DFT results

We ran PET-MAD-S 1.6 (machine-learned potential) on Al2S3 (space group C2/m) and found that its volume is 18.0 Å³/atom. We ran PET-OMat-S (machine-learned potential) on GaAl3Sb3P (space group R3m, #160) and found that its longitudinal speed of sound in a polycrystal is 4.804 km/s, its transverse speed of sound in a polycrystal is 2.743 km/s and its elastic Debye temperature is 300.2 K. When wurtzite GaP (space group P63mc) (-0.75% biaxial strain in the (10-10) plane) is calculated with DFT-LDA, the volume is 19.5 Å³/atom. As measured, unstrained GaP (F-43m) has a volume of 20.24 Å³/atom (diffraction). We ran GGA-PBEsol on GaIr2Sc (space group Fm-3m, #225) (remark: without LO-TO splitting) and found that its highest zone-center phonon frequency is 289 cm-1. When CeRbS2 (space group R-3m, #166) (+2.4% uniaxial strain along [1-100]) is calculated with GGA-PBEsol, the calculated band gap is 0.00 eV. When GaZnAgTi (space group P4mm, #99) is calculated with DFT-LDA, the density of states within about 0.2 eV of the Fermi level is 0.455 states/eV per atom and the mean Fermi velocity is 4.429 10⁵ m/s. We ran r²SCAN on AgPdSrBa (space group Amm2, #38) and found that its volume is 31.3 Å³/atom. When Zn2CdMgTe4 (space group P-42m, #111) is calculated with HLE17, the mean electron effective mass is 0.16 m_e.